First-principles data

Calculations on Sr2ZnCd3Ga2Si2 (C2) with PBEsol yield a minimum optical phonon frequency ω_min at the Γ point (imaginary modes negative) of 68.08 1/cm.

Calculations on Cu2AlBiO6 (R3) with r2SCAN yield a total magnetic moment per atom of 0.20 μB per atom.

Calculations on Hf6NiGa2 (P-62m) with PBEsol+DMFT yield a theoretical bandgap energy of 0.00 eV.

Calculations on Mg3BN3 (magnesium boron nitride) (P4/mmm) (+1.2% axial strain in the [001] direction) with DD-r2SCANH yield a theoretical E_g^dir of 2.292 eV.

In experiments on unstrained YB2 (phase not stated), the band gap is 0 eV (metallic, no gap). With r2SCAN+SOC, we obtain for YB2 (yttrium diboride) (C2/m) (lattice fixed to that of YC2) a theoretical bandgap energy of 0.00 eV.

With DD-RSH-CAM, we obtain for CsMgSbCl6 (P312) a theoretical E_g^dir of 5.989 eV.

With PBEsol, we obtain for LaTi2Ga4 (I4/mmm) a bulk elastic modulus of 95 GPa.

Calculations on K2YBiS4 (P2/m) with r2SCAN+D3(BJ) yield an ε_s of 19.2.

With LDA, we obtain for Ta3W2Ru (P4/mmm) (remark: doubtful: it includes the strain energy of another functional's geometry) an E_f of -0.20 eV atom⁻¹.

Calculations on AcHgO6I (P312) ((10-10) in-plane biaxial strain of +2%) with PBEsol yield a cell volume per atom of 15.8 Å³ per atom.

With PET-OMat-S (machine-learned potential), we obtain for CdGeAsSb (Cc) ((100) in-plane biaxial strain of +1%) a minimum optical phonon frequency ω_min at the Γ point (imaginary modes negative) of 37.60 1/cm.

With rSCAN, we obtain for MgScZn2 (Fm-3m) an E_f of -0.34 eV atom⁻¹.

With GFN1-xTB (tight binding), we obtain for PbTe (lead telluride) (P6_3/mmc) (biaxially strained by +2.4% in the (11-20) plane, cell otherwise fixed) a minimum optical phonon frequency ω_min at the Γ point (imaginary modes negative) of -43.93 1/cm.

Calculations on Pb2CdSn2S5 (R-3m) ((0001) in-plane biaxial strain of -1.5%) with r2SCAN+rVV10 yield an elastic strain energy of 3.182 meV/atom and an average in-plane stress (tensile positive) of -1.422 GPa.

With r2SCAN, we obtain for Ir (Cmcm) an average DOS within approximately ±0.4 eV of the Fermi level of 1.170 states/eV per atom and a Γ-point frequency of the computational cell's topmost phonon branch of 197.5 1/cm.

Calculations on Ge3Si2C (P3m1) (+1.6% biaxial strain in the (11-20) plane) with r2SCAN yield an a of 3.755 Å, a unit-cell edge length c of 9.258 Å, a mass per unit volume of 4.254 g/cm^3, a nearest-neighbor distance averaged over all atoms of 2.172 Å, a shortest bond length from Ge to its first coordination sphere of 2.225 Å and a d_max from Ge to its first coordination shell of 2.466 Å.

Calculations on BaAg2SiS4 (I-42m) with PBEsol yield a m_e* of 0.23 mₑ.

With LDA, we obtain for TiSeHI (R3m) (remark: without LO-TO splitting) a highest phonon wavenumber at q = 0 (without LO–TO splitting) of 998 1/cm.

With r2SCAN, we obtain for MgC2 (magnesium acetylide) (P4_2/mnm) ((001) in-plane biaxial strain of -0.5%) an out-of-plane strain normal to (001) of 0.333 %.

Calculations on Hf2PdIn (P4/mmm) with LDA yield an average DOS within approximately ±0.2 eV of the Fermi level of 0.729 states/eV per atom and an average v_F of 4.056 10⁵ m/s.

Calculations on CoNiGe4 (R-3m) (at p = 2.5 GPa) with LDA yield an average DOS within approximately ±0.2 eV of the Fermi level of 0.301 states/eV per atom.

With HSE06, we obtain for Ni2PdS4 (Cmmm) (at p = 12 GPa) a theoretical bandgap energy of 0.00 eV.

With r2SCAN, we obtain for SrCaCdAsSb (Cmc2_1) (-1% axial strain in the [100] direction) a theoretical bandgap energy of 0.93 eV.

When KrF2 (P42/mnm) at ambient pressure is measured, a = 4.585, c = 5.827 Å (193 K). When KrF2 (solid) at ambient pressure is measured, the density is 3.24 g/cm³ (tetragonal, calculated from lattice constants, X-ray). With r2SCAN+rVV10, we obtain for beta-krypton difluoride (P4_2/mnm) (at p = 1.5 GPa) an a of 4.395 Å, a unit-cell edge length c of 5.564 Å, a mass per unit volume of 3.764 g/cm^3, a nearest-neighbor distance averaged over all atoms of 1.894 Å, a shortest bond length from Kr to its first coordination sphere of 1.894 Å and a d_max from Kr to its first coordination shell of 1.894 Å.

With PET-OMat-S (machine-learned potential), we obtain for Hf4Nb3 (I4/mmm) a minimum optical phonon frequency ω_min at the Γ point (imaginary modes negative) of 51.85 1/cm.

Calculations on Cd2BeSeTe2 (P3m1) with r2SCAN yield a minimum optical phonon frequency ω_min at the Γ point (imaginary modes negative) of 27.07 1/cm, a Tr(κ_L)/3 at 300 K of 4.271 W/mK, a κ_L perpendicular to c at 300 K of 4.514 W/mK and an average lattice thermal conductivity of the isotopically pure crystal at 300 K of 4.355 W/mK.

With PBEsol, we obtain for Sr2AgO2Br (R-3m) an E_f of -2.05 eV atom⁻¹.

With HSE12s, we obtain for CrMoSi4C6 (P3m1) an average DOS within approximately ±0.4 eV of the Fermi level of 0.140 states/eV per atom, a spin polarisation of the electronic states near the Fermi level of 25.03 % and a maximum local spin moment of 2.302 μ_B.

With PET-MAD-S 1.6 (machine-learned potential), we obtain for Fr2KAsH2F4 (I4/mmm) an elastic stiffness constant C44 of 12.37 GPa, a polycrystalline Poisson's ratio ν (Hill average) of 0.210, an aggregate compressional wave velocity V_P of 3.270 km/s, a polycrystalline transverse sound velocity of 1.982 km/s and a Debye temperature (elastic) of 238.0 K.

With WC, we obtain for GaAl2InAs2PSb (Pm) a cell volume per atom of 25.0 Å³ per atom.

With PBEsol, we obtain for Al3GaO6 (Pc) (-1% axial strain in the [010] direction) an ε_s of 13.5.

Calculations on Zr4Ti4SiGe3 (I4mm) with PET-OMAD-S (machine-learned potential) yield an E_f of -0.83 eV atom⁻¹.